crystal & space group & system & experimental value & theory & result \\
\hline
orthorhombic ordered In$_{0.2}$Al$_{0.8}$N & Cmc2$_{1}$ & - & - & r2SCAN+rVV10 & cell volume per atom 11.2 Å^3/atom \\
CuAu2TaTe4 & #111 & - & - & r2SCAN+rVV10 & E$_{form}$ -0.23 eV/atom \\
orthorhombic CsHgScSe$_{2}$Te & Cmcm & - & - & HSEsol & high-frequency dielectric constant 6.35; min ω$_{opt}$(Γ) 20 cm-1; max. Gamma-point phonon frequency (incl. LO/TO splitting) 256 cm-1 \\
orthorhombic Mg$_{2}$S$_{4}$Ti & Cmmm & start: HSE06 & - & GW (G0W0 from HSE06) & theoretical electronic band gap 1.78 eV \\
rhombohedral CrF$_{6}$Ga & R32 & - & - & r2SCAN+U & mass density 4.22 g/cc; E$_{hull}$ (compound itself excluded from the hull) 0 meV per atom \\
orthorhombic Sb$_{2}$TeY$_{3}$ & Immm & - & - & r2SCAN+rVV10 & E$_{form}$ -1.51 eV/atom \\
tetragonal As$_{2}$CdMgZn & I4$_{1}$/acd & - & - & HSE06 & theoretical smallest valence-to-conduction band separation at the same k-point 1.10 eV \\
orthorhombic AlGa$_{12}$InN$_{14}$ & Pmc2$_{1}$ & - & - & strained cells' levels (r2SCAN, without spin-orbit coupling) & hole deformation potential 2.1 eV \\
tetragonal N$_{3}$Zr$_{4}$ & P4/mmm & - & - & PBEsol & shear modulus 101 GPa; elastic modulus 263 GPa \\
tetragonal BiLaSr$_{4}$Te$_{4}$ & I4/m & - & - & r2SCAN & E$_{form}$ -1.86 eV/atom \\
hexagonal lithium niobite & P6$_{3}$/mmc & - & volume = 9.66 Å³/atom (diffraction) & r2SCAN & cell volume per atom 9.5 Å^3/atom \\
orthorhombic Ba$_{2}$GaRbTe$_{4}$ & Pnma & - & - & HSE06 & theoretical electronic band gap 2.43 eV \\